First-principles data

A15 V3Si (Pm-3n) / GGA-PBEsol / volume per atom: 12.6 A^3/atom [observed: volume 13.24 Å³/atom (diffraction)]
TiTa3Al2C2 (P3m1) / SevenNet-l3i5 (machine-learned potential) / volume per atom: 14.4 A^3/atom
ordered In0.5Ga0.5N (R-3m) / GGA-PBEsol / volume per atom: 11.0 A^3/atom
zinc-blende cadmium telluride (F-43m) / GGA-PBE / volume per atom: 36.3 A^3/atom [observed: volume 34.01 Å³/atom (diffraction)]
hcp titanium, at p = 5 GPa / MEAM (force field) / volume per atom: 16.9 A^3/atom [observed: Ti (P63/mmc) at ambient pressure: volume 17.64 Å³/atom (diffraction)]
A15 Ta3Au (Pm-3n) / r²SCAN / volume per atom: 17.7 A^3/atom [observed: volume 17.78 Å³/atom (diffraction)]
L11 PtCu (R-3m), at 10 GPa / GGA-PBE / volume per atom: 13.4 A^3/atom
sphalerite zinc selenide, ε_[111] = +2%, uniaxial / MACE-MPA-0 (machine-learned potential) / volume per atom: 24.0 A^3/atom [observed: unstrained ZnSe (F-43m): volume 22.76 Å³/atom (diffraction)]
Ga3P2Sb (I-4m2) / GGA-PBEsol / volume per atom: 22.7 A^3/atom
ZrSc3N4 (Pm-3m) / PET-OMAD-S (machine-learned potential) / volume per atom: 11.3 A^3/atom
CsCl-type CuY / GGA-PBE / volume per atom: 21.2 A^3/atom
InB3P4 (P-43m) / GGA-PBEsol / volume per atom: 14.6 A^3/atom